Calculated properties

Compound	Space group	Case	measured	Method	Theoretical smallest direct gap [eV]
TiSiO$_4$	Cmmm	-	-	B3LYP	2.994
In$_5$Al$_2$PAs$_6$	Imm2	-1.5% biaxial strain in the (001) plane	-	DFT (PBE)	0.322
vacancy-ordered double perovskite Cs$_2$SnCl$_6$	-	at 2 GPa	Cs2SnCl6 (Fm-3m) at ambient pressure: optical gap = 4.39 eV (powder, UV-vis absorption edge)	GW (G0W0 from PBE)	4.898
zinc-blende SiGe	-	-0.5% biaxial strain in the (001) plane	-	GW (G0W0 from LDA)	2.296